Computed values

Calculations on Sc2GaAl (Fm-3m) with DFT (LDA) yield a formation energy of -0.56 eV/atom.
With DFT-HSE06, we obtain for Ca2HfTiSb4 (P2/m) a density of states within about 0.2 eV of the Fermi level of 0.177 states/eV per atom.
With PET-OMat-S (machine-learned potential), we obtain for tetragonal CFe2Ga2Y (P4/mmm) (-1.5% biaxial strain in the (001) plane) a lowest optical phonon at the zone centre (negative if imaginary) of 143.1 cm⁻¹.
With HSE06+D3(BJ), we obtain for monoclinic P (P2/m) (+0.5% uniaxial strain along [010]) a computed band gap of 0.00 eV. In the lab, unstrained P (orthorhombic black phosphorus, Cmce) shows a band gap of 0.28 eV (powder, diffuse reflectance infrared spectroscopy).
With DFT-HSE06, we obtain for tetragonal Al3Sc2 (P4/m) a formation energy of -0.47 eV/atom.
With GFN1-xTB (tight binding), we obtain for orthorhombic Pb5Se3Te2 (Immm) a volume of 27.6 Å³/atom.
Calculations on monoclinic Ag3NiPd (P2/m) (at 16 GPa) with HSE12 (remark: doubtful) yield a spin polarisation near the Fermi level of -2.26 % and a largest spin moment on one atom of 1.055 μB.
With PET-OMAD-S (machine-learned potential), we obtain for tetragonal Li2MgSnTe4 (I-4) a lowest optical phonon at the zone centre (negative if imaginary) of 40.80 cm⁻¹.
Calculations on CuTiP2 (P4/nmm) with MACE-MPA-0 (machine-learned potential) yield a formation energy of -0.63 eV/atom.
Calculations on theta-Al2O3 (C2/m) (-1.5% uniaxial strain along [010]) with r2SCAN+rVV10 yield an energy relative to the unstrained cell of 2.534 meV/atom and a uniaxial stress, positive in tension of -5.874 GPa.
Calculations on monoclinic Si2TaZr (P2_1/m) with HISS yield a computed band gap of 0.00 eV.
With DFT-HSE06, we obtain for rhombohedral Ge3Si3Sn2 (R3m) (remark: doubtful) a computed smallest direct gap of 0.204 eV.